Task: estimate the PBEsol result for VNbO4 in Cmmm, No. 65 ((010) plane strained biaxially by +1%).
Answer: density of states within about 0.2 eV of the Fermi level 0.582 states/eV per atom, spin polarisation near the Fermi level 83.54 %, largest spin moment on one atom 1.228 μB, energy relative to the unstrained cell 3.544 meV/atom and mean in-plane stress, positive in tension 5.253 GPa

Task: estimate the r²SCAN+rVV10 result for L10 CoPt in P4/mmm.
Answer: density of states within about 0.2 eV of the Fermi level 0.788 states/eV per atom, mean Fermi velocity 4.441 10⁵ m/s, spin polarisation near the Fermi level -62.65 % and largest spin moment on one atom 2.160 μB
In the lab, it shows an ordered moment of 1.7 μB (for Co, on a powder).